[r2SCAN meta-GGA] ZrNi2Sb [Fm-3m]: density of states within about 0.2 eV of the Fermi level = 0.333 states/eV per atom, mean Fermi velocity = 6.637 10⁵ m/s
[r2SCAN meta-GGA] tetragonal TiAu2Zn [P4/mmm], lattice fixed to that of TiAu2Al: lowest optical phonon at the zone centre (negative if imaginary) = 66.72 cm⁻¹
[r2SCAN meta-GGA] SC16 GaAs [Pa-3]: volume = 21.1 Å³ per atom; vs experiment: GaAs (F-43m): volume 22.59 Å³/atom (diffraction)
[r2SCAN meta-GGA] UFeAl [P-62m] (remark: doubtful): volume = 17.1 Å³ per atom